Ba2PdO2F2 (space group I4/mmm) was studied in r2SCAN, where its largest atomic moment equals 0.09 μB and its magnetisation equals 0.02 T. Experimentally, GdPt2 (Fd-3m) has a saturation moment per atom of 2.26 μB. Within r2SCAN, GdPt2 (space group #227) is found to have a largest atomic moment of 7.11 μB, a magnetisation of 1.47 T, a size of the spin polarisation at Fermi level of 15 % and a lead of parallel spins over the best other order of 1 meV per magnetic atom. Experiment gives CaMnSi (P4/nmm) an ordered moment of 3.3 μB (for Mn, roughly, by neutron diffraction). CaMnSi (space group #129) was studied in r2SCAN, where its largest atomic moment equals 3.75 μB, its magnetisation equals 0.00 T and its lead of parallel spins over the best other order equals -297.7 meV per magnetic atom. Within r2SCAN, Cu2IrO3 (space group #12) is found to have a largest atomic moment of 0.72 μB, a magnetisation of 0.16 T, a size of the spin polarisation at Fermi level of 88 % and a lead of parallel spins over the best other order of 18 meV per magnetic atom. Within r2SCAN+U, Li2V5O13 (space group P1) (remark: the magnetic order is undecided) is found to have a largest atomic moment of 0.71 μB, a magnetisation of 0.04 T and a lead of parallel spins over the best other order of 0.0 meV per magnetic atom. RbRu(CO3)2 (space group R-3) was studied in r2SCANh, where its largest atomic moment equals 0.64 μB, its magnetisation equals 0.00 T and its lead of parallel spins over the best other order equals -7 meV per magnetic atom. Within r2SCAN, GdMgCo4 (space group #216) is found to have a largest atomic moment of 7.32 μB, a magnetisation of 0.21 T, a size of the spin polarisation at Fermi level of 71 % and a lead of parallel spins over the best other order of -77 meV per magnetic atom. MnTiO4 (space group C2/m) was studied in r2SCAN+U, where its largest atomic moment equals 2.65 μB, its magnetisation equals 0.00 T and its lead of parallel spins over the best other order equals -2 meV per magnetic atom. EuCN2 (space group #62) was studied in r2SCAN+rVV10, where its largest atomic moment equals 6.73 μB, its magnetisation equals 1.30 T and its lead of parallel spins over the best other order equals 5 meV per magnetic atom. EuIn (space group Pm-3m) was studied in r2SCAN, where its largest atomic moment equals 6.91 μB, its magnetisation equals 0.00 T, its size of the spin polarisation at Fermi level equals 0.0 % and its lead of parallel spins over the best other order equals -16 meV per magnetic atom. KFeF4 (space group Pm) was studied in PBE, where its largest atomic moment equals 3.77 μB, its magnetisation equals 0.21 T and its lead of parallel spins over the best other order equals -127 meV per magnetic atom. Measurements on UTeSe (Pnma) find a saturation moment per atom of 0.54 μB (magnetisation). Within PBE, UTeSe (space group #129) is found to have a largest atomic moment of 2.53 μB, a magnetisation of 0.43 T, a size of the spin polarisation at Fermi level of 85 % and a lead of parallel spins over the best other order of 19 meV per magnetic atom. HgMnV2O6 (space group I41/amd) was studied in r2SCAN+U, where its largest atomic moment equals 3.97 μB, its magnetisation equals 0.00 T and its lead of parallel spins over the best other order equals -1 meV per magnetic atom. Within r2SCAN, Fe2Co2Si (space group #166) is found to have a largest atomic moment of 2.77 μB, a magnetisation of 1.75 T, a size of the spin polarisation at Fermi level of 27 % and a lead of parallel spins over the best other order of 155 meV per magnetic atom. Within r2SCAN+U+rVV10, VMoCl6 (space group #22) is found to have a largest atomic moment of 2.13 μB, a magnetisation of 0.00 T and a lead of parallel spins over the best other order of -2 meV per magnetic atom. RbCrCl3 (space group #221) was studied in PBE, where its largest atomic moment equals 3.49 μB, its magnetisation equals 0.37 T, its size of the spin polarisation at Fermi level equals 100 % and its lead of parallel spins over the best other order equals 82 meV per magnetic atom.